| Formula | Space group | System | Method | Remark | Result | experiment |
|---|---|---|---|---|---|---|
| FeNaH₃ | P6₃/mmc, #194 | parallel magnetic moments | AM05 | - | magnetic moment per atom 0.36 Bohr magnetons per atom | - |
| fluorite-type plumbic oxide | - | at p = 4.5 GPa | r2SCAN meta-GGA | - | mean density of states in a window of roughly ±0.2 eV centred on EF 0.228 states/eV per atom; average Fermi velocity 2.170 10⁵ m/s | - |
| TiCaSrO₄ | Cmcm, #63 | - | HSE06 hybrid DFT | - | calculated smallest direct gap 3.467 eV | - |
| Sn₂InCu₄Sb | I4/mmm, #139 | - | GGA-PBEsol | - | lowest optical phonon frequency at Γ (imaginary shown as negative) -40.87 cm-1 | - |
| BaCu2Ga5 | Immm | - | SevenNet-0 (machine-learned potential) | without LO-TO splitting | highest optical phonon frequency at Γ 238 cm-1 | - |
| half-Heusler PdTiGe | - | - | SCAN | doubtful: it includes the strain energy of another functional's geometry | total-energy difference E − E_Pnma 27.23 meV/atom | - |
| GaNi₄Ca₄ | C2/m, #12 | - | MACE-MPA-0 (machine-learned potential) | - | formation energy from the elements -0.27 eV/atom | - |
| BiBaSeS | R3m, #160 | - | mBEEF | - | atomic volume 30.9 Å^3/atom | - |
| FeIn₂BiO₆ | R3, #146 | - | PBEsol+SOC | not the ground state | magnetic moment per atom 0.50 Bohr magnetons per atom | - |
| GaAuNb | P-6m2, #187 | - | GGA-PBEsol | - | mass per unit volume 12.16 g/cc; mean distance to the closest neighbouring atom 2.661 Å; unit-cell parameter a 4.378 Å; cell length c 2.959 Å; average nearest-neighbor distance at the 14-coordinate Nb site 2.933 Å | - |
| carbon diselenide | Pbcn, #60 | - | rVV10 | - | calculated smallest direct gap 1.817 eV | - |
| BiSnY₄S₂ | P2/m, #10 | - | WC | - | atomic volume 24.9 Å^3/atom | - |
| Hf2Nb2WC5 | R3m | - | HSE12s | - | mean density of states in a window of roughly ±0.2 eV centred on EF 0.208 states/eV per atom | - |
| IrBa₂O₆ | Fm-3m, #225 | (110) biaxial strain, ε = +1.5% | HISS | - | atomic volume 15.3 Å^3/atom | - |
| HgLi₂SiS₃Se | P1, #1 | - | vdW-DF-C09 | - | calculated electronic band gap 2.44 eV | - |
| ordered Si₂.₅Ge₀.₅C₂ | Imm2, #44 | uniaxially strained by -1% along [100] | PET-MAD-S 1.6 (machine-learned potential) | - | atomic volume 11.8 Å^3/atom | - |
| BeZn3SeTe3 | Amm2 | - | TASK | - | calculated smallest direct gap 2.499 eV | - |
| NdAuAl | P-62m | - | WC | - | spin polarisation in the vicinity of the Fermi level 90.63 %; largest local spin magnetic moment μ_spin 3.292 μB | - |
| MgFe₂MnN | P4/mmm, #123 | (001) in-plane biaxial strain of +2%, no out-of-plane cell relaxation | GGA-PBEsol | - | strain energy per atom 11.47 meV/atom; half-trace of the in-plane stress tensor (compression negative) 7.959 GPa | - |
| AuZrSc₄ | P4/mmm, #123 | - | r2SCAN meta-GGA | - | mean density of states in a window of roughly ±0.2 eV centred on EF 1.363 states/eV per atom | - |
| Al₂Rh₄FeMg | P4/mmm, #123 | - | N12 | - | calculated electronic band gap 0.00 eV | - |
| inverse perovskite Sr₃GeO | Pnma, #62 | uniaxial [010] strain of +2.4%, laterally clamped | PBEsol0 | doubtful: the k-mesh, or the interpolation on it, may be too coarse | calculated electronic band gap 1.38 eV | - |
| Zr₂N₂O | I4/mmm, #139 | (100) in-plane biaxial strain of +3%, no out-of-plane cell relaxation | SCAN+rVV10 | doubtful | harmonic average of the effective mass of holes over crystal directions 0.778 mₑ | - |
| wurtzite InN | P63mc | +1.5% biaxial strain in the (0001) plane | PET-OMat-S (machine-learned potential) | without LO-TO splitting | highest optical phonon frequency at Γ 526 cm-1 | InN (F-43m): highest zone-centre phonon 457 cm⁻¹ (film, Raman scattering) |
| Al₆Ag₆WMoTi₂ | Fmmm, #69 | uniaxial [010] strain of +2.4%, laterally clamped | DFT-LDA | - | mean density of states in a window of roughly ±0.4 eV centred on EF 0.714 states/eV per atom | - |
| CaS₂C₂O₆H₆ | R-3, #148 | with the lattice vectors of CaS₂C₂O₆F₆ | PBEsol+D3(BJ) | - | effective mass of electrons 0.86 mₑ | - |
| AgYHfMg | P4mm, #99 | - | PET-MAD-S 1.6 (machine-learned potential) | - | K0 56 GPa | - |
| Ta2Pt2AlIn | P-4m2 | - | DFT-LDA | doubtful | direction-averaged optical dielectric constant 22.39; polarization-averaged long-wavelength refractive index 4.731 | - |
| UAg₂F₈ | I4/mmm, #139 | - | GGA-PBEsol | - | calculated smallest direct gap 0.964 eV | - |
| FeMg6Ge2 | P-62m | -4.5% biaxial strain in the (11-20) plane, other dimensions held | GGA-PBEsol | - | mean density of states in a window of roughly ±0.2 eV centred on EF 0.320 states/eV per atom; spin polarisation in the vicinity of the Fermi level -3.35 %; largest local spin magnetic moment μ_spin 1.695 μB; strain energy per atom 36.71 meV/atom; half-trace of the in-plane stress tensor (compression negative) -8.032 GPa | - |
| W4CuAgGa2 | Pm | -1.5% biaxial strain in the (001) plane | r2SCAN meta-GGA | - | mean density of states in a window of roughly ±0.2 eV centred on EF 0.403 states/eV per atom; strain energy per atom 8.199 meV/atom; half-trace of the in-plane stress tensor (compression negative) -5.669 GPa | - |
| TiRbPO₅ | Pna2₁, #33 | - | GGA-PBEsol | without LO-TO splitting | highest optical phonon frequency at Γ 1090 cm-1 | - |